Calculated properties

formula, space group, method, result, expt.
orthorhombic LuMoB4, #65, DFT-r2SCAN, mass per unit volume 8.49 g cm⁻³; signed distance to the hull of all other phases (positive above) 9 meV/atom; cohesive energy E_c 6.46 eV/atom; electronic density of states at the Fermi level N(E_F) 0.05 per eV per atom, -
La3Lu4YO12, Pm, DFT-r2SCAN, heat of formation -3.78 eV/atom, -
HgI, I4/mmm, r2SCAN+D4, lattice energy U_L 129.7 kJ mol⁻¹, -
L12 LuGa3, -, DFT-r2SCAN, mass per unit volume 8.84 g cm⁻³; signed distance to the hull of all other phases (positive above) -28 meV/atom; cohesive energy E_c 3.71 eV/atom; electronic density of states at the Fermi level N(E_F) 0.41 per eV per atom, -
hexagonal Mn3Fe2Si3, #193, DFT-r2SCAN, "largest atom-resolved magnetic moment 3.21 μB; μ_0M_s 1.54 T; absolute spin polarisation at the Fermi level 21 %; lowest energy among non-FM spin configurations, referenced to FM 18 meV per magnetic atom", -
orthorhombic Li5GeN3, #20, DFT-r2SCAN, modulus of rigidity 68 GPa; E-modulus 162 GPa, -
tetragonal sodium sulfide, #136, DFT-r2SCAN, magnetic moment 0.00 μB/atom, -
K2NiF4, I4/mmm, "r2SCAN linear response, Monte Carlo", Néel temperature from linear-response theory 121 K, Néel temperature = 98.7 K (specific heat)
cubic LiEuAlF6, #216, DFT-r2SCAN, "largest atom-resolved magnetic moment 6.86 μB; μ_0M_s 0.75 T; lowest energy among non-FM spin configurations, referenced to FM 1 meV per magnetic atom", -
tetragonal LaCuAl3, #107, DFT-PBE, magnetic moment 0.00 μB/atom, -
cubic Zr3Tl, #221, DFT-r2SCAN, bulk modulus B_0 101 GPa, -
orthorhombic Cr2O3F, #26, PBE+U, heat of formation -2.33 eV/atom, -
monoclinic Na3Zn2SbO6, #12, DFT-r2SCAN, calculated minimum direct band gap 2.95 eV, -
orthorhombic K7Cu2F11, #38, DFT-r2SCAN, mean atomic volume 16.8 Å³/atom, -
monoclinic tellurium dibromide, #14, r2SCAN+rVV10, magnetic moment 0.00 μB/atom, -
tetragonal Cs8Mn3F16, #123, r2SCAN+U, heat of formation -2.94 eV/atom, -
Sr2NiO4H2, Cmcm, "a learned potential, on a structure that the potential relaxed and DFT didn't", "MLIP-relaxed volume (no DFT relaxation) 11.74 Å³/atom; MLIP formation energy (MLIP-relaxed structure, no DFT relaxation) -1.992 eV/atom; energy relative to competing phases from a machine-learning potential, on a geometry optimized with the potential but not with DFT 121 meV/atom", -
IrPt2B2, R3m, DFT-r2SCAN, mass per unit volume 16.70 g cm⁻³; signed distance to the hull of all other phases (positive above) 51 meV/atom; cohesive energy E_c 6.40 eV/atom; electronic density of states at the Fermi level N(E_F) 0.36 per eV per atom, -
tetragonal BiCu2O4, #88, r2SCAN+rVV10, mean atomic volume 11.4 Å³/atom, -
orthorhombic CsGaO2, #19, DFT-PBEsol, mean atomic volume 17.4 Å³/atom, -
trigonal Mg2Al2Se3S2, #164, r2SCAN+rVV10, magnetic moment 0.00 μB/atom, -
HBO2, P41, DFT-r2SCAN, mean atomic volume 6.9 Å³/atom, HBO2 (P21/c): volume = 8.87 Å³/atom (diffraction)
ferruccite (NaBF4), Cmcm, DFT-r2SCAN, mass per unit volume 2.62 g cm⁻³; signed distance to the hull of all other phases (positive above) -196 meV/atom; cohesive energy E_c 4.98 eV/atom, "density = 2.5 g/cm³ (ferruccite, given as specific gravity)"
tetragonal LaAu2Ge2, #139, DFT-r2SCAN, magnetic moment 0.00 μB/atom, -
Ag3Co4O8, R-3m, DFT-r2SCAN, heat of formation -0.97 eV/atom, -
tetragonal LiLaTe2, #141, r2SCAN+rVV10, heat of formation -1.57 eV/atom, -
triclinic thallium perrhenate, #2, r2SCAN+rVV10, modulus of rigidity 10 GPa; E-modulus 26 GPa, -
orthorhombic Cs2PtS2, #71, r2SCAN+rVV10, mass per unit volume 6.14 g cm⁻³; signed distance to the hull of all other phases (positive above) -88 meV/atom; cohesive energy E_c 3.89 eV/atom, -
hexagonal CaZrSe2, #194, DFT-r2SCAN, mean atomic volume 22.7 Å³/atom, -
rhombohedral GdPaO4, #166, DFT-PBE, magnetic moment 0.00 μB/atom, -
tetragonal LaMnO4, #88, DFT-PBE, mean atomic volume 13.5 Å³/atom, -
double perovskite Ba2MgUO6, -, DFT-HSE06, calculated minimum direct band gap 4.05 eV; mass per unit volume 7.16 g cm⁻³, -